First-principles data

Crystal & Symmetry & Case & Theory & Result & observed \\
\hline
W$_{2}$Mo$_{5}$ & No. 12 & - & DFT-PBE & bulk modulus 272 GPa & - \\
rock-salt SrO & Fm-3m & N substituting for O, 1 in 16 & DFT (LDA) & net spin moment of the cell 1 μB & - \\
Ga$_{3}$AlO$_{6}$ & No. 8 & neutral Ga vacancy (site 2 of 3), 40-atom cell & DFT-PBE & calculated widest gap near the Fermi level 2.078 eV; calculated gap between filled and empty levels 0.064 eV & Al0.5Ga1.5O3 (alloy, monoclinic beta, C2/m): band gap 5.15 eV (film, XPS energy loss onset) \\
Ga2SeS & Cm & sheet, 1 layer & r2SCAN+D3(BJ) & cleavage energy 0.24 J/m² & - \\